Simulation summary

Ba₂O₆TiZr in Amm2 | GLLB-SC | theoretical energy band gap 5.1 eV; vs experiment: Ba2O6TiZr (alloy, Pm-3m): band gap = 3.3 eV (diffuse reflectance)
Li3LaBi2 in P-3m1, -2% biaxial strain in the (0001) plane | DFT (PBEsol) | strain along the (0001) plane normal 1.103 %
ZrSe₂ (zirconium diselenide) in P3̄m1 | HSE06 hybrid DFT (remark: doubtful: the step to a band edge, which was taken from another method's bands, may not hold here) | theoretical smallest direct gap 1.689 eV; vs experiment: smallest direct gap = 1.61 eV
ordered In₀.₅Al₁.₅O₃ in Cm, (001)-plane biaxial strain: -0.8% | SevenNet-l3i5 (machine-learned potential) | volume 10 Å^3/atom
ordered CdS₀.₅Se₀.₅ in Cm, Cm ordered phase, 50% dissimilar pairs | WC | volume 27 Å^3/atom
LaAlO₃ (lanthanum aluminate) in Imma, (001)-plane biaxial strain: +3.6% | MACE-MPA-0+D3(BJ) (machine-learned potential) | volume 12 Å^3/atom; vs experiment: unstrained LaAlO3 (Pm-3m): volume = 11.08 Å³/atom (diffraction)
ordered Mg₀.₅Hg₀.₅S in R3m | MACE-MPA-0 (machine-learned potential) | bulk elastic modulus 53 GPa
BrMn₂P in P3m1 | rev-vdW-DF2 (remark: doubtful) | density of states within about 0.2 eV of the Fermi energy 0.526 states/eV per atom | spin polarization around the Fermi energy -44.11 %
C₅GeSi₆ in P3m1 | SevenNet-0 (machine-learned potential) (remark: doubtful: it includes the strain energy of another functional's geometry) | heat of formation -0.1 eV atom⁻¹
Al₃NRh in Pm3̄m | r2SCAN meta-GGA | heat of formation -0.6 eV atom⁻¹
Cu₂O₂Pb in C2/c, -2.25% biaxial strain parallel to (001), zero out-of-plane strain | revPBE+D3(BJ) | CBM effective mass 0.39 m₀
ordered GaAs₀.₆₂₅Sb₀.₃₇₅ in Cm, +1.5% uniaxial deformation along [001] | DFT (PBE) | strain energy Es 1.530 meV per atom | uniaxial stress (+ tensile, − compressive) 1.310 GPa
CuH₂O₂Rb in C2, with the lattice vectors of KCuH₂O₂ | PBE+U+D3(BJ) | theoretical energy band gap 2.8 eV
FeNi in C2/m, (001)-plane biaxial strain: +1.5% | DFT (PBEsol) | lattice constant a 8.321 Å | b-axis lattice constant 2.514 Å | length of lattice vector c 4.276 Å | density ρ 8.672 g/cm^3 | mean NN distance 2.458 Å | shortest Fe–neighbor distance in the first coordination shell 2.458 Å; vs experiment: unstrained FeNi (tetrataenite, P4/mmm): density = 8.275 g/cm³ (calculated from cell)
RuW in P4/mmm | DFT (PBEsol) | density of states within about 0.2 eV of the Fermi energy 0.955 states/eV per atom | average electron speed at the Fermi level 6.202 10⁵ m/s
CNa₂SeZn₂ in P4mm | DFT (PBEsol) (remark: without LO-TO splitting) | top zone-centre optical mode 488 cm^-1